Simulation summary

## Mg2Si in Fm-3m, -1% uniaxial strain along [111]
r²SCAN0 results
computed direct band gap: 3.528 eV
experiment: unstrained Mg2Si (Fm-3m): smallest direct gap = 2.17 eV

## Ca3Al2O6 in I4/mmm
hybrid DFT (HSE06) results
computed direct band gap: 4.407 eV
direction-averaged hole mass mh (harmonic mean): 1.001 m0
shear modulus (VRH average): 77.18 GPa
E_Hill: 197.2 GPa
elastic tensor component C11: 225.7 GPa
elastic tensor component C12: 174.2 GPa
experiment: Ca3Al2O6 (Pa-3): Young's modulus = 145 GPa

## K2GeBr4 in C2/m, monoclinic, (001)-plane biaxial strain: +1%
BEEF-vdW results
computed direct band gap: 2.611 eV

## HfBi2CdO6 in R3, rhombohedral
DFT-PBEsol results
computed direct band gap: 3.130 eV

## SnZnCu2S3Se in P1, triclinic
hybrid DFT (HSE06) results
computed direct band gap: 1.197 eV

## Mg2OS in Pmmn, orthorhombic, at 2 gigapascals
hybrid DFT (HSE06) results
computed direct band gap: 4.359 eV

## ordered MgS0.5Te0.5 in P3m1, trigonal, (0001)-plane biaxial strain: +2.25%
DFT (r2SCAN) results
computed direct band gap: 2.229 eV

## Sb2S2Se in R-3m, -2.25% biaxial strain in the (0001) plane
DFT (LDA) results
remark: doubtful: it relaxed to a cell whose proportions differ from the given one's by over 8%
computed direct band gap: 0.019 eV
experiment: Sb2S2Se (alloy, Pnma): band gap = 1.42 eV (film, optical transmission)